Calculated properties

Calculations on the (112) face of SrLaPt$_6$P$_2$ [P2/m] with r2SCAN (remark: on (112), C next to Pt and Sr, O to La and Pt) yield a DFT-r2SCAN energy of side-by-side CO$_2$ dissociation products of -0.24 eV.
Calculations on CaZn$_4$Al$_{10}$Te$_{20}$ [I$\bar{4}$] with HSE06 yield a calculated band gap including spin-orbit coupling of 2.36 eV, a crystallographic density D$_x$ of 4.62 g/cm³ and an E$_{compound}$ − E$_{competing}$ phases of 23 meV atom⁻¹.
With r²SCAN+rVV10, without spin-orbit coupling, at 300 K, we obtain for LiZnBeAlSe4 [Pc] an electron density-of-states effective mass of 0.25 m_0 and a hole density-of-states effective mass of 1.48 m_0.
With a learned potential, on slabs that it relaxed and DFT didn't, we obtain for PbGaSbO$_4$ [P4$_2$/m] a weighted surface energy ⟨γ⟩ from the Wulff construction (slabs optimised with an ML potential, not with DFT) of 0.67 J/m², a Wulff area fraction of the main facet family from slabs relaxed with a machine-learning potential but not with DFT of 46 %, an equilibrium morphology flatness from MLFF-optimised slabs without DFT re-optimisation of 1, an equilibrium morphology elongation (slabs optimised with an ML potential, not with DFT) of 1.03 and a sphericity Ψ of the Wulff construction from slabs optimized with a machine-learned interatomic potential and not with DFT of 0.94.
With r²SCAN+U, we obtain for CuAl$_3$O$_6$ [Cm] a calculated smallest direct gap of 1.48 eV.
Calculations on RbCdBrCl2 [P4/mbm] with a fit to the RPA's screening (on r²SCAN's bands) yield a screening parameter μ of 1.24 Å⁻¹.
With r2SCAN, we obtain for LiFeIr2 [I4/mmm] (no spin) an E$_{form}$ of 0.22 eV atom⁻¹.
With r²SCAN+rVV10, we obtain for TiTeO5 [P21/c] a calculated bandgap of 2.49 eV.
With DD-r²SCANH with spin-orbit coupling, we obtain for Pb2HfO6 [Pbcn] a calculated bandgap of 2.48 eV.
With r²SCAN+rVV10, we obtain for KTl$_3$In$_4$Te$_8$ [P422] a modulus of rigidity of 16 GPa and a Young's modulus of elasticity of 39 GPa.
With r²SCAN+rVV10, we obtain for the (10$\bar{1}$0) face of AcI$_3$ [P6$_3$/mmc] a surface energy per unit area of 0.06 J/m².
With r2SCAN, we obtain for Ba$_2$ZrNbO$_6$ [R$\bar{3}$m] an ion-clamped dielectric constant (r²SCAN) of 9.17.
Calculations on Cu at infinite dilution in ScTi$_5$N$_4$ [C2/m] with r2SCAN yield an E$_{sol}$(Cu) of 2.20 eV, a dissolution energy of copper at saturation of 2.27 eV, a misfit volume of Cu of -1.0 Å^3 and a ΔH$_{sol}$(saturation) − ΔH$_{sol}$(elemental reference) of 0.07 eV.
With r2SCAN, we obtain for the (010) face of ReGaSi [Fdd2] a surface energy per unit area of 1.94 J/m².
With r²SCAN+U, we obtain for RhVO$_4$ [P2/c] a magnetic moment of 0.00 μB per atom.
With r²SCAN+U, we obtain for MgFe$_3$Ge$_2$O$_8$ [R$\bar{3}$m] a magnetic moment of 0.00 μB per atom.
Calculations on He$_{i}$ in Nb$_5$Ga$_2$C$_4$ [P6$_3$/mmc] with r2SCAN yield an interstitial helium binding energy of -1.72 eV, a relaxation volume of one He interstitial of 3.9 Å^3 and a net cell magnetic moment change ΔM for one added He atom of 0.00 Bohr magnetons.
With HSE06, we obtain for HfO2 [Pbca] a calculated bandgap of 5.66 eV. In the lab, HfO2 (phase not stated) shows a band gap of 6.0 eV (gate dielectric).
With DD-r²SCANH with spin-orbit coupling, we obtain for GeTa$_4$O$_{12}$ [I$\bar{4}$] a calculated bandgap of 5.70 eV.
With HSE06, we obtain for ZrTeO$_5$ [P2$_1$/c] a calculated smallest direct gap of 4.23 eV.
With HSE06, we obtain for Tl$_2$In$_2$SeS$_3$ [Fmm2] a calculated smallest direct gap of 1.30 eV and a calculated band gap including spin-orbit coupling of 1.08 eV. In experiments on Tl2In2SeS3 (layered, TlInS2 structural analog, C2/c), the smallest direct gap is 2.42 eV (300 K, optical transmission and reflection). In experiments on Tl2In2SeS3 (alloy, C2/c), the band gap is 2.16 eV (absorption edge from transmission and reflection).
With HSE06, we obtain for Sr$_2$MgH$_2$S$_2$ [I4/mmm] a calculated smallest direct gap of 3.97 eV, a calculated band gap including spin-orbit coupling of 3.72 eV, a crystallographic density D$_x$ of 3.30 g/cm³ and an E$_{compound}$ − E$_{competing}$ phases of 30 meV atom⁻¹.
Calculations on PtCu$_2$Be$_8$Zn [R3m] with r2SCAN yield an average volume per atom of 9.3 A^3/atom.
Calculations on the (110) face of Sb$_3$TeSe$_3$ [I$\bar{4}$3m] with r²SCAN+rVV10 yield a surface energy per unit area of 0.20 J/m².
Calculations on Mn$_3$SnBi [R$\bar{3}$m] with r2SCAN yield an E$_{form}$ of 0.04 eV atom⁻¹.
With r2SCAN, we obtain for Ni$_5$GeTe$_2$ [I4/mmm] an average volume per atom of 16.5 A^3/atom.
Calculations on Lu8Si4O19 [P1] with r2SCAN yield a crystallographic density D$_x$ of 7.36 g/cm³, an E$_{compound}$ − E$_{competing}$ phases of 44 meV atom⁻¹ and a cohesive energy of the solid of 6.96 eV atom⁻¹.
Calculations on PbO$_2$ [Pbca] with r2SCAN yield a Wulff-shape surface energy Σγ_hkl A$_{hkl}$/ΣA_hkl of 0.83 J/m², a degree of flatness of the equilibrium particle shape of 1.04, a crystal elongation from the Wulff construction of 1.12 and a nanoparticle formation energy (size 5 nm) of -0.840 eV atom⁻¹.
Calculations on Ca$_3$Sc$_4$O$_9$ [C2/m] with PBEsol yield a modulus of rigidity of 80 GPa and a Young's modulus of elasticity of 204 GPa.
Calculations on SrN$_2$ [I4/mmm] with r²SCAN+rVV10 yield a K$_0$ of 79 GPa. Measurements on it find a bulk modulus of 78 GPa (298 K, synchrotron powder XRD in a diamond-anvil cell).
With r²SCAN+U+rVV10, we obtain for Co$_9$Ti$_3$Si$_{16}$B$_2$O$_{50}$ [P$\bar{1}$] a calculated bandgap of 2.11 eV.
With r²SCAN+rVV10, we obtain for YThAsO2 [C2/m] a crystallographic density D$_x$ of 7.72 g/cm³, an E$_{compound}$ − E$_{competing}$ phases of 119 meV atom⁻¹ and a cohesive energy of the solid of 7.05 eV atom⁻¹.